{"compound": "FeMgF₄", "space_group": "Cmmm, #65", "system": "-2.25% axial strain along [001] at fixed cross-section", "method": "DFT-PBEsol", "magnetic moment [μB/atom]": 0.67}
{"compound": "Al₉Ir₂MnY₂", "space_group": "Cmcm, #63", "method": "DFT-PBE", "magnetic moment [μB/atom]": 0.17}
{"compound": "AgMg₂Li", "space_group": "Fm3̄m, #225", "system": "+1.5% axial strain along [111] at fixed cross-section", "method": "DFT-PBE", "density of states within about 0.2 eV of the Fermi level [states/eV per atom]": 0.347, "mean Fermi velocity [10⁵ m/s]": 10.26, "energy relative to the unstrained cell [meV/atom]": 1.096, "uniaxial stress, positive in tension [GPa]": 1.390}
{"compound": "BaHfS3", "space_group": "P4mm", "method": "WC", "hole mass (harmonic mean over directions) [m_e]": 0.547}
{"compound": "LuSmTe2", "space_group": "R-3m", "method": "PET-OMat-S (machine-learned potential)", "bulk modulus [GPa]": 61}
{"compound": "SnMnO₃", "space_group": "R3c, #161", "method": "PET-OMat-S (machine-learned potential)", "volume [Å³/atom]": 12.3, "experimental value": "SnMnO3 (R-3): volume 12.02 Å³/atom (diffraction)"}
{"compound": "GaB₄P₅", "space_group": "Imm2, #44", "system": "P = 0.5 GPa", "method": "PBE0@PBE", "remark": "doubtful: the step to a band edge, which was taken from another method's bands, may not hold here", "calculated smallest direct gap [eV]": 1.696}
{"compound": "ZrSiC₂", "space_group": "P6₃mc, #186", "method": "DFT-r2SCAN", "formation energy [eV/atom]": -0.14}
{"compound": "CsCdClI2", "space_group": "Pmmm", "system": "-1% biaxial strain in the (010) plane", "method": "DFT-PBE", "energy relative to the unstrained cell [meV/atom]": 0.973, "mean in-plane stress, positive in tension [GPa]": -0.337}
{"compound": "marcasite-type FeSe₂", "space_group": "Pnnm, #58", "system": "+2.4% axial strain in the [010] direction", "method": "DFT-PBEsol", "remark": "doubtful", "volume [Å³/atom]": 16.3, "experimental value": "unstrained FeSe2 (Pnnm): volume 16.52 Å³/atom (198 K, diffraction)"}
{"compound": "ZnNiTe2", "space_group": "P-3m1", "method": "DFT-PBEsol", "volume [Å³/atom]": 20.1}
{"compound": "tetragonal LaOCl", "space_group": "P4/nmm", "system": "+3% biaxial strain in the (001) plane, other dimensions held", "method": "DFT-PBE", "static dielectric constant": 27.4, "experimental value": "LaOCl (P4/nmm): static permittivity 10.8 (nanostructure, along c)"}
{"compound": "Ti₃NbO₈", "space_group": "C222, #21", "method": "DFT (LDA)", "largest spin moment on one atom [μB]": 0.000}
{"compound": "antifluorite Mg₂Ge", "space_group": "Fm3̄m, #225", "method": "GW (G₀W₀@PBE)", "calculated smallest direct gap [eV]": 1.578, "experimental value": "smallest direct gap 1.64 eV"}
{"compound": "polar orthorhombic HfO₂", "space_group": "Pca2₁, #29", "method": "DFT-PBEsol", "density [g/cm³]": 10.70, "mean distance to the nearest neighbour [Å]": 2.054, "lattice constant a [Å]": 5.205, "lattice constant b [Å]": 4.998, "lattice constant c [Å]": 5.021, "shortest distance from Hf to another atom [Å]": 2.026, "experimental value": "HfO2 (phase not stated): density 10.108 g/cm³ (X-ray diffraction)"}
{"compound": "ordered Al₀.₅Ga₀.₅P₀.₇₅As₀.₂₅", "space_group": "Pm, #6", "system": "P = 0.5 GPa", "method": "GW (G₀W₀@PBE)", "calculated smallest direct gap [eV]": 2.141}
{"compound": "CaBaNI", "space_group": "Pmm2, #25", "method": "DFT-PBE", "density of states within about 0.2 eV of the Fermi level [states/eV per atom]": 0.123}
{"compound": "Ti₂SrPbO₆", "space_group": "Fm3̄m, #225", "method": "DFT-PBEsol", "remark": "doubtful", "electron effective mass [m_e]": 0.59}
{"compound": "CuAgO", "space_group": "Cmme, #67", "system": "+3.6% axial strain in the [001] direction", "method": "DFT (LDA)", "remark": "doubtful: it relaxed to a cell whose proportions differ from the given one's by over 8%", "lowest optical phonon at the zone centre (negative if imaginary) [cm⁻¹]": 11.52}
{"compound": "ordered Si₀.₅Sn₀.₅", "space_group": "P3m1, #156", "method": "DFT-PBEsol", "elastic constant C44 [GPa]": 28.91, "Poisson's ratio (Hill average)": 0.256, "Vickers hardness (empirical estimate) [GPa]": 5.424, "longitudinal speed of sound in a polycrystal [km/s]": 4.912, "transverse speed of sound in a polycrystal [km/s]": 2.814, "elastic Debye temperature [K]": 310.8}
{"compound": "Mo₂WN₃", "space_group": "Cmc2₁, #36", "method": "DFT-PBEsol", "volume [Å³/atom]": 9.8}
{"compound": "ScYAs₂", "space_group": "P4/mmm, #123", "method": "MACE-MPA-0 (machine-learned potential)", "shear modulus (Hill average) [GPa]": 51.22, "Young's modulus (Hill average) [GPa]": 126.3, "elastic constant C11 [GPa]": 144.0, "elastic constant C12 [GPa]": 59.56, "elastic constant C13 [GPa]": 31.12, "elastic constant C33 [GPa]": 179.7}
{"compound": "ordered Ba₂Zr₀.₅Ti₀.₅SnO₆", "space_group": "I4/mmm, #139", "system": "+1% biaxial strain parallel to (100)", "method": "DFT-PBEsol", "remark": "doubtful", "hole mass (harmonic mean over directions) [m_e]": 1.255}
{"compound": "NiCo₂Si₆", "space_group": "I4/mmm, #139", "method": "DFT-PBE", "lattice constant a [Å]": 3.799, "lattice constant c [Å]": 16.14, "density [g/cm³]": 4.921, "mean distance to the nearest neighbour [Å]": 2.314, "shortest distance from Ni to its first shell of neighbours [Å]": 2.346, "longest distance from Ni to its first shell of neighbours [Å]": 2.346}
{"compound": "Pb3Ge7", "space_group": "R3m", "method": "rev-vdW-DF2", "volume [Å³/atom]": 29.8}
{"compound": "L10 PtCo", "method": "DFT-r2SCAN", "magnetic moment [μB/atom]": 1.22, "experimental value": "net moment 1.2 μB/atom"}
{"compound": "wurtzite GeC", "system": "P = 3 GPa", "method": "GW (G₀W₀@PBEsol)", "calculated smallest direct gap [eV]": 4.073}
{"compound": "Sn5Ge2Si5", "space_group": "P3m1", "method": "PET-OMat-S (machine-learned potential)", "lowest optical phonon at the zone centre (negative if imaginary) [cm⁻¹]": 28.18}
{"compound": "Sc₄YN₅", "space_group": "C2/m, #12", "system": "-2% biaxial strain parallel to (001)", "method": "DFT-PBEsol", "volume [Å³/atom]": 11.4}
{"compound": "InCl", "system": "isolated sheet", "method": "TPSS", "electron affinity [eV]": 2.36}
{"compound": "ordered Ge₀.₁₈₇₅Si₀.₈₁₂₅", "space_group": "Cm, #8", "method": "GFN1-xTB (tight binding)", "hole mass (harmonic mean over directions) [m_e]": 0.275}
{"compound": "10H-ZnS", "method": "PBE+D4", "calculated band gap [eV]": 2.03, "experimental value": "ZnS (cubic, F-43m): band gap 3.68 eV (298 K)"}